Calculated properties

cubic CsHgBr3 in Pm-3m, No. 221, at 0.5 gigapascals by PBE+D3 -> cell volume per atom 35.3 Å³/atom; vs experiment: CsHgBr3 (Pm-3m) at ambient pressure: volume 38.42 Å³/atom (diffraction)
rhombohedral Na2TaNbO6 in R3, No. 146, under biaxial strain of +1% in the (0001) plane by AM05 -> calculated electronic band gap 2.68 eV
orthorhombic YScGaN3 in Imm2, No. 44 by PBEsol0 -> calculated electronic band gap 2.63 eV
In2GaAlO6 in Cm by MACE-MPA-0 (machine-learned potential) (remark: without LO-TO splitting) -> highest Γ-point phonon frequency 676 cm⁻¹
hexagonal KCo2Al9 in P6/mmm, No. 191 by MACE-MPA-0 (machine-learned potential) -> cell volume per atom 17.9 Å³/atom
tetragonal K2SnBr6 by HSE06@PBE -> calculated electronic band gap 2.58 eV
trigonal CdMg3S4 in P3m1, No. 156 by PET-MAD-S 1.6 (machine-learned potential) -> lowest optical phonon frequency at Γ (imaginary shown as negative) 44.51 cm⁻¹
TaVO5 in Pmm2 by PBE -> ΔEf -2.53 eV per atom
Pb2Ge5Si5 in P3m1 by PBEsol -> DOS near EF (about ±0.4 eV) 0.132 states/eV per atom
orthorhombic Zn3Ge3P4Br4 in Imm2, No. 44, with the lattice vectors of Zn3Ge3P4Cl4 by vdW-DF (remark: doubtful) -> DOS near EF (about ±0.4 eV) 0.178 states/eV per atom
orthorhombic Pb2TiHfO6 in Amm2, No. 38, at 3 gigapascals by PBEsol -> first-shell O bond distance (max.) 2.060 Å, volumetric strain -2.193 %
tetragonal TaVSe5 in I4mm, No. 107 by PBEsol -> density 4.116 g/cm^3, mean nearest-neighbor separation 2.332 Å, length of lattice vector a 6.577 Å, c 11.69 Å, mean bond length between the Se site and its 2 nearest neighbours 2.386 Å
trigonal InGaNSb in P3m1, No. 156, under biaxial strain of +1% in the (0001) plane by PBE+D3 (remark: doubtful) -> Fermi velocity averaged over the Fermi surface 4.149 10⁵ m/s
trigonal MgZnO2 in P3m1, No. 156, uniaxially strained by +1% along [0001] by PBE -> calculated electronic band gap 1.67 eV; vs experiment: Mg0.5Zn0.5O (alloy): band gap 4.5 eV (film)
monoclinic BaPbTi2O6 in Pm, No. 6 by PBEsol -> mh* (harmonic average over directions) 0.604 m_0
monoclinic Hf3TiO8 in P2/m, No. 10, at 1.5 gigapascals by r2SCANh -> calculated smallest direct gap 3.659 eV
CrN in I4/mmm by r2SCAN -> VRH shear modulus G 192.8 GPa, Hill-averaged Young's modulus 470.3 GPa, maximum atom-resolved spin moment 2.656 μB, Poisson's ratio (Voigt–Reuss–Hill average) 0.219, longitudinal sound velocity vl (polycrystalline) 9.385 km s⁻¹, transverse acoustic velocity vT in polycrystalline form 5.627 km s⁻¹; vs experiment: CrN (B1-NaCl, Fm-3m): Young's modulus 400 GPa; CrN (Fm-3m): Poisson's ratio 0.22 (film); CrN (phase not stated): ordered moment 2.36 μB (for Cr, 4.2 K, low-temperature distorted phase, neutron diffraction)
monoclinic GeSi3 in Cm, No. 8, uniaxially strained by +1% along [001] by PBE -> electron effective mass 0.25 m_0
alpha-MgSO4, uniaxially strained by -0.75% along [010] by LDA -> mh* (harmonic average over directions) 1.946 m_0
monoclinic PtNi3Si4 in Pm, No. 6 by r2SCAN+rVV10 -> DOS near EF (about ±0.2 eV) 0.253 states/eV per atom
Hf4SSe7 in Cm by LAK -> mh* (harmonic average over directions) 0.330 m_0
Bi2FeAlO6 in R3 by LAK (remark: not the ground state) -> maximum atom-resolved spin moment 4.134 μB
CuCl in P42/ncm by PET-MAD-S 1.6+D3(BJ) (machine-learned potential) -> ΔEf -0.54 eV per atom; vs experiment: CuCl (zincblende, F-43m): formation enthalpy -134.7 kJ/mol (298 K)
monoclinic SnGe2Se3 in Cm, No. 8 by PBEsol -> calculated electronic band gap 0.40 eV